formula  space group  case  functional  remark  V/N [Å³/atom]  lab value
Bi2GeO5  Cmc21  -1.5% equibiaxial strain in (001)  r²SCAN  -  14  unstrained Bi2GeO5 (Cmc21): volume 14.46 Å³/atom (diffraction)
CoFe6Ni5  P2/m  at 3 GPa  GGA-PBEsol  -  11  -
Lu2Cr2C3  C2/m  +1.6% biaxial strain in the (100) plane  r²SCAN  -  13  -
Al2Fe9Si  P-3m1  -  MACE-MPA-0 (machine-learned potential)  -  12  -
F6HfNa2  P-31m  -  PET-MAD-S 1.6 (machine-learned potential)  -  14  -
GeMgN2  R-3m  -  GGA-PBEsol  -  9  -
As3Rh4SbZr4  P-43m  -0.75% axial strain in the [001] direction  GGA-PBEsol  -  19  -
CHf4N2  P-1  -  GGA-PBEsol  -  13  -
CoGeIrSc  F-43m  at 20 GPa  r²SCAN  -  13  -
MnCo3  P63/mmc  -  SevenNet-0 (machine-learned potential)  doubtful: it relaxed to a cell whose proportions differ from the given one's by over 8%  10  -
Co3Cu2Ni  C2/m  -  SevenNet-0 (machine-learned potential)  -  11  -
La5O12Sn2  C2/m  -  GGA-PBEsol  -  16  -
Al2AsGaP2  I4mm  -  LDA  -  17  -
AgPRh5  P4/mmm  -  PET-OMat-S (machine-learned potential)  -  15  -
CuPt  C2  -1.2% equibiaxial strain in (100)  GGA-PBEsol  -  13  -
SnTa2Te4  Imm2  -  PET-OMat-S (machine-learned potential)  -  29  -
CO2  P42/mnm  at 4 GPa  LDA  -  11  CO2 (Pa-3) at ambient pressure: volume 14.82 Å³/atom (150 K, diffraction)
As3GaIn4Sb2  Imm2  +2.25% equibiaxial strain in (010)  r²SCAN  -  25  -
As2Ga5Sb3  R3m  +0.75% equibiaxial strain in (0001)  GGA-PBEsol  -  27  -
Ti3Ta7  C2/m  -  GGA-PBEsol  -  17  -
C3Zr2  Cmcm  -  r²SCAN  -  12  -
Mg2Co2Ge  P4/mbm  -  GGA-PBEsol  -  15  -
Co2O7Sb2Sr  C2  -  PBE+U  -  17  -
AlPbZnZr  Pmmm  -0.8% equibiaxial strain in (001)  r²SCAN  -  20  -
AlAs6In5  Pm  -  BEEF-vdW  -  29  -
As6Ba3Ir3NiRu2  F222  +2.4% equibiaxial strain in (100)  MACE-MPA-0 (machine-learned potential)  -  23  -
AlBGa4P6  P3m1  -  SCAN  -  19  -
Sc6ZnAl5  Cmmm  -  GGA-PBEsol  -  19  -
BaYPd4  F-43m  -  r²SCAN  -  20  -
scrutinyite-type O2Sn  -  -3% equibiaxial strain in (100)  GGA-PBEsol  -  12  unstrained O2Sn (P42/mnm): volume 11.92 Å³/atom (diffraction)
Pt4W  I4/m  -  GGA-PBEsol  -  15  -
CrNi9Sc2  P4/mmm  +1% axial strain in the [001] direction  PET-OMat-S (machine-learned potential)  -  12  -